Crystal, Space group, System, Method, Result, experimental value
AlPO4, Cc, -, r²SCAN, volume per atom 15.7 Å^3/atom, AlPO4 (P3121): volume 12.89 Å³/atom (diffraction)
Fe2ScO2F5, P21/c, -, r²SCAN+U, ΔE_f -2.92 eV atom⁻¹, -
Mg3N3Sc, "P63/mmc, #194", -, r²SCAN, volume per atom 12.1 Å^3/atom, -
spinel Cr2LiO4, -, -, r²SCAN+U, volume per atom 9.9 Å^3/atom, -
Mn3Nb2O10, "P42/mnm, #136", -, r²SCAN+U, density 5.26 g cm⁻³; D(E_F) 0.025 per eV per atom, -
WRe3C2, P-3m1, -, r²SCAN, shear modulus 251 GPa; Young's modulus E 625 GPa, -
Ag3GaSiO5, Cc, -, r²SCAN, computed E_g^dir 0.70 eV, -
GaO5Sc2Ti, "C2/m, #12", -, r²SCAN+U, density 4.00 g cm⁻³; energy above the convex hull of competing phases 63 meV/atom; D(E_F) 0.04 per eV per atom, -
BaMn2O6, "P4/mmm, #123", -, r²SCAN, volume per atom 12.2 Å^3/atom, -
VSeF2, P21, -, r²SCAN+U+rVV10, ΔE_f -2.23 eV atom⁻¹, -
Cr2O9Te2, "C2/c, #15", -, r²SCAN+rVV10, computed E_g 0.00 eV, -
GaW, "Fd-3m, #227", -, r²SCAN, net magnetic moment μ 0.00 Bohr magnetons per atom, -
AsCdPSi, "I212121, #24", -, HSE06, computed E_g^dir 1.86 eV; density 4.54 g cm⁻³; energy above the convex hull of competing phases 7 meV/atom, -
Ag3CuHf2O6, P63, -, r²SCAN, computed E_g^dir 1.12 eV, -
NaMgScWO6, P21, -, "r²SCAN, Reuss's bound at 300 K", r2SCAN Reuss-averaged bulk modulus at 300 K 136.9 GPa, -
CaMgPb, "Pnma, #62", (100) face, r²SCAN, E_surf 0.72 J m-2, -
SSiTe, "I212121, #24", -, r²SCAN+rVV10, density 3.74 g cm⁻³; energy above the convex hull of competing phases 46 meV/atom; cohesive energy (E_coh) 3.84 eV atom⁻¹, -
BInMnO5, "Pnna, #52", -, r²SCAN+U, net magnetic moment μ 0.38 Bohr magnetons per atom, -
Be3Mo, "Pm-3m, #221", -, r²SCAN, ΔE_f -0.23 eV atom⁻¹, -
HfSbSe6Si, "Cm, #8", -, r²SCAN+rVV10, ΔE_f -0.70 eV atom⁻¹, -
MoO3Sc, "R3c, #161", -, r²SCAN+U, ΔE_f -2.91 eV atom⁻¹, -
PtGaO2, R-3m, -, "a Pourbaix diagram (r²SCAN, with tabulated energies of ions and oxides)", "fraction of atoms, not counting oxygen and hydrogen, that pass into solution or the gas phase at pH 1 and a potential of 0.8 V 50 %; volume of O-bearing solid corrosion products normalized to the volume of material consumed (pH 1, 0.8 V) 0.0; Gibbs free energy relative to the stable Pourbaix phases at 0.8 V and pH 1 0.16 eV atom⁻¹", -
GeS4, "P21, #4", -, r²SCAN+rVV10, computed E_g 2.53 eV, -
LaCrNbO7, P-1, no spin, r²SCAN+rVV10, volume per atom 14.1 Å^3/atom, -